Calculations on orthorhombic InGaS₂ (space group I222) with DFT-PBE yield a formation energy per atom of -0.57 eV/atom.
With HSE06@PBE, we obtain for tetragonal Rb₃NbO₈ (space group I4̄2m) a computed band-gap energy of 5.19 eV.
Calculations on monoclinic GeSiO₄ (space group P2₁/c) (-2.4% biaxial strain in the (010) plane) with DFT-PBE yield an electron effective mass of 0.37 m_e.
Calculations on antiperovskite Sc₃InN (space group Pm3̄m) with DFT-PBE yield a mean density of states in a window of roughly ±0.2 eV centred on EF of 0.492 states/eV per atom, a Hill shear modulus of 81.86 GPa, a VRH Young's modulus of 195.3 GPa, an elastic stiffness c11 of 212.1 GPa, an elastic stiffness c12 of 53.06 GPa and an elastic stiffness c44 of 83.47 GPa.
Calculations on trigonal BeZnSe₂ (space group P3m1) with DFT-PBE yield a density ρ of 4.714 g/cm³, a nearest-neighbor distance averaged over all atoms of 2.309 Å, a unit cell dimension a of 3.850 Å, a c lattice constant of 6.375 Å and a d_avg (Se site to first-shell neighbours) of 2.338 Å.
With DFT-PBEsol, we obtain for orthorhombic PbB₂CGe (space group Ima2) a formation energy per atom of 0.65 eV/atom.
With PBE+D3, we obtain for trigonal AuIn (space group P3m1) a mean density of states in a window of roughly ±0.4 eV centred on EF of 0.343 states/eV per atom.
Calculations on tetragonal Ca₄NSbBr₂ (space group I4̄m2) with DFT-PBEsol (remark: doubtful) yield a directionally averaged hole effective mass (harmonic mean) of 0.867 m_e.
Calculations on HfTi6C2N5 (space group R3m) (-1.2% biaxial strain in the (0001) plane) with DFT-PBEsol yield a unit cell dimension a of 2.991 Å, a c lattice constant of 52.23 Å, a density ρ of 6.893 g/cm³, a nearest-neighbor distance averaged over all atoms of 2.113 Å, a minimum first-shell distance around Hf of 2.186 Å and a d_max from Hf to its first coordination shell of 2.198 Å.
Calculations on Sb2S2Te (space group I4/mmm) with PET-OMat-S (machine-learned potential) yield an atomic volume of 25.9 Å³ per atom.
Calculations on trigonal ZrSn₄S₈Se₂ (space group P3m1) with PET-MAD-S 1.6+D3(BJ) (machine-learned potential) (remark: without LO-TO splitting) yield a top zone-centre optical mode of 360 cm-1.
Calculations on tetragonal titanium dioxide (TiO₂) (space group P4₂/nmc) (on the lattice of HfO2) with DFT-PBEsol yield a computed Eg^dir of 2.093 eV. Experimentally, unstrained TiO2 (anatase, I41/amd) has a smallest direct gap of 3.5 eV.
Calculations on hexagonal WBiI (space group P6̄m2) with rev-vdW-DF2 yield a density ρ of 11.30 g/cm³, a nearest-neighbor distance averaged over all atoms of 2.864 Å, a unit cell dimension a of 3.395 Å, a c lattice constant of 15.30 Å and an avg. NN distance at the Bi site (3 neighbors) of 2.898 Å.
Calculations on trigonal InGaAs₂ (space group P3m1) (+3% biaxial strain in the (11-20) plane, other dimensions held) with PET-MAD-S 1.6 (machine-learned potential) yield a ΔE vs. the undeformed cell of 19.42 meV per atom and an avg. in-plane stress (+ = tension) of 3.814 GPa.
With DFT-PBE, we obtain for tetragonal TaAl (space group P4/mmm) (+2% uniaxial strain along [001]) a lowest ω_opt(Γ) (< 0 if imaginary) of 198.2 cm-1.
Calculations on hexagonal Eu₄Zn₃Si₅ (space group P6̄m2) with PBE+U yield a formation energy per atom of -0.43 eV/atom.
With LAK, we obtain for PtAgCuAl (space group Pmmm) (-1.6% uniaxial strain along [010]) a mean density of states in a window of roughly ±0.2 eV centred on EF of 0.341 states/eV per atom and a mean Fermi speed of 7.850 10⁵ m/s.
With LAK, we obtain for orthorhombic Hf₂ZrTaSi₄ (space group Pmm2) (remark: doubtful: it includes the strain energy of another functional's geometry) a formation energy per atom of -0.32 eV/atom.
Calculations on orthorhombic lead selenide (PbSe) (space group Cmcm) (-1.2% uniaxial strain along [100]) with rev-vdW-DF2 yield a computed band-gap energy of 0.63 eV. Experiment gives unstrained PbSe (Fm-3m) a band gap of 0.28 eV (300 K, direct).
Calculations on Hf2GeSiTe8 (space group Pmmm) with DFT-PBE yield a mean density of states in a window of roughly ±0.4 eV centred on EF of 0.618 states/eV per atom.
Calculations on orthorhombic Si₃C₂Ge (space group Imm2) (-4.5% biaxial strain in the (001) plane) with DFT-PBEsol yield a computed band-gap energy of 0.00 eV.
Calculations on CdMnSeTe (space group Cm) (-1.5% biaxial strain in the (001) plane) with DFT (LDA) yield a magnetization M of 1.25 μ_B/atom.
Calculations on zinc-blende gallium phosphide (space group F4̄3m) with DFT-PBE yield an atomic volume of 20.8 Å³ per atom. Experimentally, it has a volume of 20.24 Å³/atom (diffraction).
With DFT-PBE, we obtain for Sr2NbTiO6 (space group P4/mmm) an atomic volume of 12.9 Å³ per atom.
Calculations on tetragonal Pt₅InAs (space group P4/mmm) (+1% biaxial strain in the (100) plane) with DFT-PBE yield a mean density of states in a window of roughly ±0.2 eV centred on EF of 0.207 states/eV per atom, a ΔE vs. the undeformed cell of 2.103 meV per atom and an avg. in-plane stress (+ = tension) of 1.801 GPa.
Calculations on cubic SrTiO3 (space group Pm-3m) (-3% biaxial strain in the (111) plane) with DFT-PBEsol yield a lowest ω_opt(Γ) (< 0 if imaginary) of 24.28 cm-1.
Calculations on hexagonal Al₂NBr (space group P6̄m2) (on the lattice of Ga2NBr) with rVV10 yield a mean density of states in a window of roughly ±0.2 eV centred on EF of 0.055 states/eV per atom.
With hybrid DFT (HSE06), we obtain for α-PbO2-type SnO2 (space group Pbcn) a computed Eg^dir of 2.989 eV. Measurements on SnO2 (Pbcn) find a band gap of 3.74 eV (film, optical transmission).
Calculations on trigonal HfSnS₂Se₂ (space group P3m1) with rev-vdW-DF2 yield a density ρ of 5.960 g/cm³, a nearest-neighbor distance averaged over all atoms of 2.634 Å, a unit cell dimension a of 3.711 Å, a c lattice constant of 12.13 Å and an avg. NN distance at the Hf site (6 neighbors) of 2.668 Å.
Calculations on tetragonal Ag₂AlInTe₄ (space group I4̄) with PET-OMat-S (machine-learned potential) (remark: without LO-TO splitting) yield a top zone-centre optical mode of 286 cm-1.
With DFT (r2SCAN), we obtain for orthorhombic Pb₂STe (space group Pmm2) (-1.5% biaxial strain in the (100) plane) (remark: doubtful) a directionally averaged hole effective mass (harmonic mean) of 0.228 m_e.
With DFT-PBE, we obtain for cubic Mn₆IrFeN₂ (space group Fm3̄m) (-1.2% biaxial strain in the (001) plane) a spin polarization P close to the Fermi level of 9.00 %, a largest atomic spin magnetic moment of 2.755 Bohr magnetons and an avg. in-plane stress (+ = tension) of -8.092 GPa.